First-principles data

- rhombohedral LiO3Os [#167]: PBE bulk modulus K 175 GPa
- 1T-ZrSe2 [P-3m1]: r2SCAN+D3(BJ) bulk modulus K 34 GPa
- trigonal CGeSi4 [#156]: GFN1-xTB (tight binding) bulk modulus K 92 GPa
- cubic Ni3Y [#221]: r2SCAN bulk modulus K 130 GPa
- rock-salt CSi [#225]: PET-OMAD-S (machine-learned potential) bulk modulus K 259 GPa; vs expt.: CSi (cubic, F-43m): bulk modulus = 225 GPa
- monoclinic Cd5Se8Zn3 [#8]: Stillinger-Weber (force field) bulk modulus K 59 GPa
- tetragonal Cs2I6PbSn [#83]: PET-OMat-S (machine-learned potential) bulk modulus K 15 GPa
- rhombohedral In2PSb [#160]: PET-MAD-S 1.6+D3(BJ) (machine-learned potential) bulk modulus K 54 GPa
- CaCdZn2O4 [Amm2]: PET-OMat-S (machine-learned potential) bulk modulus K 94 GPa
- tetragonal Ba2F3N3Zr2 [#99]: PET-MAD-S 1.6 (machine-learned potential) bulk modulus K 86 GPa
- Ni2AuSn [Fm-3m]: LDA bulk modulus K 190 GPa
- orthorhombic CoFeNi [#38]: EAM (force field) bulk modulus K 154 GPa; vs expt.: CoFeNi (alloy, Fm-3m): bulk modulus = 177 GPa (from single-crystal sound velocities)
- cubic perovskite CdF3K: SevenNet-0 (machine-learned potential) bulk modulus K 53 GPa
- rhombohedral GeSn9 [#160]: MACE-MPA-0 (machine-learned potential) bulk modulus K 37 GPa
- trigonal In4S2SeTe [#156]: PBE+D3(BJ) bulk modulus K 28 GPa
- trigonal Si3Sn [#156], at the lattice parameters of GeSi3: r2SCAN bulk modulus K 126 GPa
- hexagonal ClCu [#186], at the lattice parameters of CuBr: PBE+D4 bulk modulus K 20 GPa; vs expt.: unstrained ClCu (cubic ZnS type, F-43m): bulk modulus = 40 GPa (mean cation polyhedral modulus, equals crystal's by symmetry)
- trigonal AlGaSb2 [#156]: LDA bulk modulus K 56 GPa
- rhombohedral CoCu2Ni2 [#160]: EAM (force field) bulk modulus K 150 GPa
- orthorhombic PtSiTi [#62], at the lattice parameters of ZrPtSi: PBEsol bulk modulus K 127 GPa
- hexagonal AsGa [#194]: GFN1-xTB (tight binding) bulk modulus K 66 GPa; vs expt.: AsGa (zincblende, F-43m): bulk modulus = 74.8 GPa
- ScSi3 [Pm-3m]: PET-OMat-S (machine-learned potential) bulk modulus K 73 GPa
- face-centered cubic Ir: PBE bulk modulus K 349 GPa; vs expt.: bulk modulus = 355 GPa (fcc)
- trigonal N3Sc2Y [#164]: SevenNet-0 (machine-learned potential) bulk modulus K 189 GPa
- HfSiC2 [P3m1]: SevenNet-0 (machine-learned potential) bulk modulus K 202 GPa
- monoclinic Ga6Se7 [#11]: PET-OMAD-S (machine-learned potential) (remark: doubtful: it relaxed to a cell whose proportions differ from the given one's by over 8%) bulk modulus K 33 GPa
- PbCdS2 [P4/mmm]: PBE bulk modulus K 58 GPa
- cubic GeSe: r2SCAN+rVV10 bulk modulus K 66 GPa; vs expt.: GeSe (Pnma): bulk modulus = 37.9 GPa
- orthorhombic AgPbPt [#74]: EAM (force field) (remark: doubtful: it relaxed to a cell whose proportions differ from the given one's by over 8%) bulk modulus K 82 GPa
- tetragonal Al2NbO8Ta [#119]: MACE-MPA-0 (machine-learned potential) bulk modulus K 227 GPa
- monoclinic CdHgS4Zn2 [#8]: PBEsol bulk modulus K 68 GPa
- rhombohedral GeMg2O6Sn [#146]: PBE bulk modulus K 167 GPa